ordered In0.75Ga0.25P0.5As0.5 [Amm2, orthorhombic] by GLLB-SC → calculated VBM–CBM gap 0.63 eV
B1 LiCl, +2% biaxial strain in the (001) plane by PBE+D3(BJ) (remark: without LO-TO splitting) → highest-frequency Γ mode without LO–TO splitting 261 cm⁻¹ [experiment: LiCl (Fm-3m): highest zone-centre phonon 201 cm⁻¹ (film, far-infrared transmission)]
Nb2SeS [P-6m2] by MACE-MPA-0 (machine-learned potential) → G_VRH 84.73 GPa, Young's modulus (Voigt–Reuss–Hill average) 220.5 GPa, second-order elastic constant C11 257.7 GPa, second-order elastic constant C12 126.6 GPa, second-order elastic constant C13 148.7 GPa, second-order elastic constant C33 316.3 GPa
O3-NaVS2 [R-3m] by r2SCAN meta-GGA (remark: doubtful: it includes the strain energy of another functional's geometry) → relative energy E_rel (reference: R3m structure) -23.26 meV per atom
CuZn3O4 [P3m1, trigonal] by MACE-MPA-0 (machine-learned potential) (remark: without LO-TO splitting) → highest-frequency Γ mode without LO–TO splitting 491 cm⁻¹
In2AlAsSb2 [P3m1, trigonal], +3% biaxial strain in the (0001) plane by HSE06 hybrid DFT → calculated VBM–CBM gap 0.21 eV
Ni4SiGeO8 [F-43m], -1.5% biaxial strain in the (001) plane by DFT (PBE) (remark: doubtful) → reciprocal of the direction-averaged inverse hole effective mass 1.676 m₀
PbSn4SeTe4 [I4/mmm, tetragonal] by MACE-MPA-0 (machine-learned potential) → volume 32.2 Å^3/atom
Pb2CGe [P-4m2, tetragonal] by r2SCAN meta-GGA (remark: doubtful) → avg. Fermi velocity v_F 4.743 10⁵ m/s
ordered Ga0.75Al0.25As [P3m1, trigonal] by PET-OMAD-S+D3(BJ) (machine-learned potential) → bulk modulus B 68 GPa
RuFeBr6, 2D sheet, -0.8% biaxial strain in its plane by DFT (PBEsol) (remark: doubtful) → calculated VBM–CBM gap 0.00 eV
Al2NP [P3m1, trigonal], +2.4% biaxial strain in the (10-10) plane, other dimensions held by PET-MAD-S 1.6 (machine-learned potential) → lowest optical phonon frequency at Γ (imaginary shown as negative) 171.8 cm⁻¹
InGa2N3 [I-4m2, tetragonal] by r2SCAN+D3(BJ) (remark: without LO-TO splitting) → highest-frequency Γ mode without LO–TO splitting 670 cm⁻¹
ordered W0.5Mo0.5Te2, 2D sheet, +2% uniaxial strain along a shortest lattice vector by r2SCAN meta-GGA → electron affinity χ 4.79 eV
LiZr2NiIn [Cmmm, orthorhombic], -1% biaxial strain in the (001) plane by DFT (PBE) → density of electronic states g(E) within roughly 0.2 eV on either side of the Fermi level 0.842 states/eV per atom, ΔE vs. the undeformed cell 1.003 meV per atom, ⟨σ_∥⟩ (tension positive) -0.818 GPa
ordered TiGe0.25Si1.75 [C2, monoclinic] by DFT (PBE) → volume 14.4 Å^3/atom
ZrMoMnOs [I-4m2, tetragonal] by DFT (PBE) → calculated VBM–CBM gap 0.00 eV
Li2HgSiTe4 [I-42m, tetragonal] by r2SCAN meta-GGA → crystal density 5.115 g cm⁻³, average nearest-neighbour interatomic distance 2.619 angstrom, a 6.226 angstrom, length of lattice vector c 12.61 angstrom, mean Li-site bond distance (CN = 4) 2.724 angstrom
InGa2As3 [P63mc], on the lattice of InGa2Sb3 by HSE06+D3(BJ) → calculated VBM–CBM gap 0.00 eV
HfZrNb2O8 [Pm] by SevenNet-l3i5 (machine-learned potential) (remark: doubtful: it relaxed to a cell whose proportions differ from the given one's by over 8%) → bulk modulus B 106 GPa
ordered PtGe0.5Si0.5 [Pmn21, orthorhombic], -0.75% biaxial strain in the (010) plane by DFT (PBE) → maximum first-shell bond length around germanium 2.999 angstrom, out-of-plane strain normal to (010) 0.913 %
HfWN2 [P-6m2, hexagonal], -1.6% uniaxial strain along [0001] by DFT (PBE) → volume 10.9 Å^3/atom
ordered InTe0.5Se0.5 [R3m, rhombohedral] by r2SCAN+D3(BJ) → reciprocal of the direction-averaged inverse hole effective mass 0.120 m₀
CsRbTiCl6 [F-43m], on the lattice of CsRbZrCl6 by DFT (PBE) → average nearest-neighbour interatomic distance 2.677 angstrom, mean Ti-site bond distance (CN = 6) 2.368 angstrom